crystal, space group, system, functional, remark, result, lab value
Ni2PtSi4, R-3m, "(10-14) surface, no spin", r²SCAN, -, work function 4.88 eV, -
Ba4CoO6, R-3c, -, "r2SCAN (on a learned potential's structures, which DFT didn't relax again where its forces were small, with any size correction from that potential's own relaxations)", here with no correction for the supercell's size, diffusion barrier of oxygen vacancies along the easiest route 0.56 eV, -
V₁₆SbSe₁₅, Cm, -, r²SCAN, -, ρ 5.91 g/cm³; cohesion energy 4.58 eV per atom; density of states at the Fermi level 0.275 per eV per atom, -
W₅Mo, Cmmm, -, RPBE, -, RPBE-calculated adsorption energy E_ads for CO -1.645 eV, -
zircon-type neodymium vanadate(101) slab, -, -, r²SCAN, 4f levels left out, ionisation energy 5.46 eV, -
niobium monosulfide, Fm3̄m, -, r²SCAN, -, atomic volume 16.5 A^3/atom, NbS (P-6m2): volume 15.55 Å³/atom (diffraction)
Hf₂TiN₃, I4/mmm, -, r²SCAN, -, ρ 11.21 g/cm³; energy above the lowest-energy combination of other phases 31 meV per atom; cohesion energy 7.19 eV per atom; density of states at the Fermi level 0.34 per eV per atom, -
alacranite (As₈S₉), -, (120) surface plane, r2SCAN+rVV10, -, γ_surf 0.21 J/m², -
MgCoGe2, Cmcm, -, r²SCAN, -, ρ 6.30 g/cm³; energy above the lowest-energy combination of other phases 63 meV per atom; cohesion energy 3.67 eV per atom; density of states at the Fermi level 0.33 per eV per atom, -
Ti₆C₅, C2/m, -, r2SCAN+rVV10, -, B_0 219 GPa, -
potassium ruthenate, Pnma, -, r²SCAN, -, largest site-resolved magnetic moment 0.79 μ_B; spontaneous magnetization 0.00 T; E(lowest non-FM order) − E(FM) -5 meV per magnetic atom, -
magnesium orthosilicate, Pbam, -, a search for surface states (r2SCAN), may differ on a face or cut of like energy, calculated extent of unoccupied surface states into the band gap 1.12 eV; calculated extension of filled surface states into the gap from the valence band edge 0.24 eV; calculated combined extension of occupied and unoccupied surface states into the gap 1.36 eV, -
CdGa₄P₄S, R3m, -, HSE06, -, calculated bandgap 2.35 eV, -
vanadium(III) oxide chloride, Pmmn, -, r2SCAN+rVV10, -, formation energy from the elements -2.26 eV per atom, formation enthalpy -609 kJ/mol (orthorhombic)
Mn₂Fe₅, P1̄, -, r²SCAN, -, ρ 7.46 g/cm³; energy above the lowest-energy combination of other phases 112 meV per atom; cohesion energy 4.14 eV per atom; density of states at the Fermi level 0.72 per eV per atom, -
Th(NO3)2(OH)2·2H2O, C2/c, -, derived from a search for surface states (r2SCAN), may differ on a face or cut of like energy, bulk bandgap retention at the surface with a semilocal functional 97 %, -
Ba₂NbO(PO₄)₂F, P2₁, -, r²SCAN, -, net magnetization 0.00 μ_B/atom, -
AgHg₂GaS₄, I4̄2m, -, HSE06, -, lowest antisite pair formation energy 0.24 eV, -
Mg₇Ga, P3̄m1, ISPIN = 1, r²SCAN, -, ρ 2.33 g/cm³; cohesion energy 1.89 eV per atom; density of states at the Fermi level 0.359 per eV per atom, -
TiSn₇O₁₆, Immm, Sn-site Cr, "r2SCAN, against HSE06's band edges", -, depth of the donor charge transition level from the CBM 2.29 eV; acceptor ionisation energy (E_A − E_V) 2.17 eV; distance of the deepest charge transition level from the closer band edge 1.22 eV, -
Ba₇SrW₈O₃₂(102) slab, I4̄, -, r²SCAN, -, γ_surf 0.54 J/m², -
Mn₃IrGe, P2₁3, -, r²SCAN, -, formation energy from the elements -0.34 eV per atom, -
K₃Ag(ClO₄)₄, Pm, ISPIN = 1, HSE06, -, formation energy from the elements -0.46 eV per atom, -
ZrNb₃, Immm, -, r²SCAN, -, formation energy from the elements 0.07 eV per atom, -
Li₂CdSiTe₄, I4̄, -, HSE06, -, calculated direct gap E_g^dir 2.57 eV; calculated SOC-corrected band gap 2.18 eV, -
Zr₅Ti₇O₂₄, Pc, Mg at an interstitial site, "the study of a defect (r2SCAN, against HSE06's band edges, with one trapped carrier's self-interaction removed)", -, defect formation energy at mid-gap under the most favorable growth conditions -0.88 eV; midgap interstitial formation energy E_form relative to the elemental phase -3.16 eV, -
ZnGa₂GeN₄, Pmn2₁, -, a search for surface states (r2SCAN), -, calculated energy gap at the crystal face 2.19 eV, -
BiScTe₃, R3m, -, r2SCANh, -, calculated bandgap 1.64 eV, -
layered lithium chromium oxide, -, -, r2SCAN+U, -, net magnetization 0.00 μ_B/atom, -
In3SbO7, Pnma, no spin, HSE06, -, atomic volume 12.1 A^3/atom, -
MgP₂, Pna2₁, -, r²SCAN, -, atomic volume 23.1 A^3/atom, -
cadmium chromate(110) slab, I4₁/a, ISPIN = 1, r²SCAN, -, γ_surf 0.54 J/m², -